First-principles data

Compound	Case	Method	Volume [Å³/atom]	experimental value
cubic F6K2Si	at 12 GPa	optB86b-vdW	11.4	F6K2Si (Fm-3m) at ambient pressure: volume = 14.47 Å³/atom (diffraction)